compound; space group; functional; cell volume per atom [Å^3/atom]; measured
V2Mo2O11; C2/m; r²SCAN+rVV10; 13.2; -
Gd25Rh53; R3; r2SCAN; 17.7; -
cubic perovskite CsCaF3; Pm-3m; r2SCAN; 18.4; -
monoclinic Y11Ga20AlO48; No. 5; r²SCANh; 11.5; -
hexagonal Nb5Se8; No. 194; r²SCAN+rVV10; 21.1; -
tetragonal CsTaN2; No. 122; r²SCAN+rVV10; 20.9; -
chalcopyrite AgAlS2; I-42d; r²SCAN+rVV10; 21.0; volume 20.80 Å³/atom (diffraction)
orthorhombic Pr3Tb3Al2Br6; No. 69; r²SCAN+rVV10; 29.8; -
Ti2PdAl8; P4/mmm; r2SCAN; 16.0; -
tetragonal Be4ThN4; No. 97; r2SCAN; 11.1; -
hexagonal In2Mo2N3; No. 187; r²SCAN+rVV10; 13.4; -
Cs2Zn3S4; Ibam; r2SCAN; 25.7; -